crystal  symmetry  case  functional  remark  result  experiment
ScAs₃O₉  No. 9  hole transport  r2SCAN + SOC  The holes are so heavy that they may hop rather than move in bands, which the calculation assumes  S (900 K, doping 1e+18 cm⁻³) 796 μV/K; S (900 K, doping 1e+19 cm⁻³) 597 μV/K; S (900 K, doping 1e+20 cm⁻³) 399 μV/K; S (900 K, doping 1e+21 cm⁻³) 198 μV/K  -
Ba5In2O2  C2/m  -  r2SCAN+rVV10  -  Ba–O nearest-neighbor distance 2.45 Å; In–In nearest-neighbor distance 2.88 Å  -
CuIn3Sb2Te2  P-4m2  at 600 K  r2SCAN+rVV10  -  cubic anharmonic force as a percentage of the harmonic force at classical thermal displacements 29; four-phonon percentage of the total scattering rate of heat-carrying phonons 31; coherence contribution to lattice thermal conductivity in percent 4  -
Sr₃(BO₃)P  No. 194  -  r²SCAN  -  mean on-site interatomic force constant (IFC) for Sr 98 N/m; mean on-site interatomic force constant (IFC) for B 618 N/m; mean on-site interatomic force constant (IFC) for P 65 N/m; mean on-site interatomic force constant (IFC) for O 296 N/m  -
BaGe₄O₉  No. 150  -  r²SCAN  -  mean atomic volume 13.3 Å3/atom  BaGe4O9 (P3): volume = 13.17 Å³/atom (diffraction)
L12 TiAl3  Pm-3m  at 600 K  r²SCAN  -  median phonon MFP for thermal transport 9.8 nm; median speed of heat-carrying phonons 3.3 km s⁻¹; median relaxation time of heat-carrying phonons 3.5 ps  -
ordered Mg₀.₅Hg₀.₅S  No. 8  -  r²SCAN  -  average energy of the polar longitudinal-optic modes 27 meV  -
Mn2AlCr3S8  R-3m  -  r²SCAN  -  F_vib including zero-point energy at 50 K 46 meV per atom; F_vib including zero-point energy at 100 K 44 meV per atom; F_vib including zero-point energy at 200 K 33 meV per atom; F_vib including zero-point energy at 298 K 13 meV per atom; F_vib including zero-point energy at 600 K -91 meV per atom; F_vib including zero-point energy at 1000 K -286 meV per atom  -
Zn3Te2Se  Cc  -  r2SCAN + SOC  -  thermopower of the undoped material at 900 K assuming DOS-proportional scattering -863 μV/K  -
CsMnSb  No. 129  -  r2SCAN+rVV10 and PBEsol+U  -  highest polar longitudinal optical phonon frequency 192 cm-1  -
PdPS  No. 60  -  r2SCAN+rVV10  -  mean on-site interatomic force constant (IFC) for Pd 207 N/m; mean on-site interatomic force constant (IFC) for P 265 N/m; mean on-site interatomic force constant (IFC) for S 181 N/m  -
SrAs2O6  P63/mcm  at 300 K  r²SCAN  -  cubic anharmonic force as a percentage of the harmonic force at classical thermal displacements 11; four-phonon percentage of the total scattering rate of heat-carrying phonons 3; coherence contribution to lattice thermal conductivity in percent 2  -